Calculated properties

formula; symmetry; system; theory; remark; result; experiment
ordered NbAs0.5P0.5; Cm; neutral V_As center (site 2 of 3), 36-atom supercell; DFT (PBE); -; D(E) averaged from about 0.4 eV below to about 0.4 eV above E_F 0.410 states/eV per atom; -
V2N3; P-3m1; (10-10) face, slab thickness = 4.8 Å; DFT (PBEsol); -; WF 3.89 eV; -
ordered LiCl0.5Br0.5; P3m1; (11-20) face, slab thickness = 16.0 Å; DFT (PBEsol); doubtful; "average nearest-neighbor distance ⟨d_NN⟩ 2.362 Å; geometric slab thickness excluding atomic radii 14.52 Å; smallest interatomic separation 2.254 Å"; -
CuLaOS; P4/nmm; As_S center, doped with 25% arsenic; DFT-LDA; -; "calculated largest eigenvalue gap in the neighborhood of the Fermi level 1.227 eV; calculated energy gap between occupied and unoccupied states 0.000 eV"; undoped CuLaOS (tetragonal layered CuLaOS-type, P4/nmm): band gap 3.14 eV (powder, optical absorption edge)
Cu3Sn; P63/mmc; (0001) surface, 4.2 Å film; DFT (PBEsol); doubtful: the k-mesh, or the interpolation on it, may be too coarse; WF 4.53 eV; -
ordered BiSbSe1.5S1.5; Pm; -; PBE+D3(BJ); -; formation energy -0.36 eV per atom; -
Al6InP7; Cm; neutral V_P center (site 5 of 7), 42-atom supercell; DFT (PBE); doubtful; net spin magnetization integrated over the cell 1 μB; -
PtSnS4; P2/m; two-dimensional crystal, 4-layer stack; HSE06@PBE; -; calculated direct gap E_g,dir 1.963 eV; -
Ag3Ca3P2As; P-62m; -; PET-OMAD-S+D3(BJ) (machine-learned potential); -; formation energy -0.86 eV per atom; -
B4N2AsP; P1; C substituting for N (site 1 of 2), 25% C; GFN1-xTB (tight binding); -; D(E) averaged from about 0.4 eV below to about 0.4 eV above E_F 0.090 states/eV per atom; -
ScAlBr4Cl2; P-1; -; PW91; -; directionally averaged hole effective mass (harmonic mean) 0.785 mₑ; -
CdMgSTe; P3m1; -; DFT (PBEsol); -; average volume per atom 28.5 Å^3/atom; -
MgTe; P63mc; -; LAK; -; calculated energy band gap 3.42 eV; MgTe (phase not stated): band gap 3.49 eV
Al2CS; R3m; (11-20) face, slab thickness = 3.5 Å; DFT (PBE); -; electron affinity (EA) 3.05 eV; -
ordered Sc0.5In0.5N; Pmmn; (010) face, slab thickness = 6.9 Å; rev-vdW-DF2; -; electron affinity (EA) 3.13 eV; -
InGaN2; Pmn21; (100) surface, 5.1 Å film; HSE06@PBE; -; electron affinity (EA) 4.65 eV; -
Ge2Sb2Te5; Cm; (010) face, slab thickness = 12.0 Å; PET-MAD-S 1.6 (machine-learned potential); -; surface energy γ 0.09 J m-2; -
SnZrS2Se2; Pm; two-dimensional crystal, 1-layer; HSE03; -; calculated energy band gap 0.17 eV; -
TaWMo2; P2/m; Ti substituting for W, 25% Ti; DFT (PBEsol); -; D(E) averaged from about 0.4 eV below to about 0.4 eV above E_F 0.577 states/eV per atom; -
rhombohedral CsGeBr3; R3m; Al substituting for Ge, 1 in 7; DFT-LDA; doubtful; net spin magnetization integrated over the cell 0.996 μB; -
KNa2AsO4; I-42m; (100) surface, 14.3 Å film; DFT (r2SCAN); -; "average nearest-neighbor distance ⟨d_NN⟩ 1.961 Å; geometric slab thickness excluding atomic radii 13.26 Å; smallest interatomic separation 1.675 Å"; -
Al4Bi3LaO12; Im-3m; -; TPSS; doubtful; electron band mass 0.37 mₑ; -
Cd3Se2Te; Cmc21; (110) face, slab thickness = 13.0 Å; DFT (r2SCAN); -; ionization potential (IP) 5.84 eV; -
B27 FeB; -; (001) face, slab thickness = 4.0 Å; DFT (PBE); -; "average nearest-neighbor distance ⟨d_NN⟩ 1.867 Å; geometric slab thickness excluding atomic radii 2.853 Å; smallest interatomic separation 1.674 Å"; -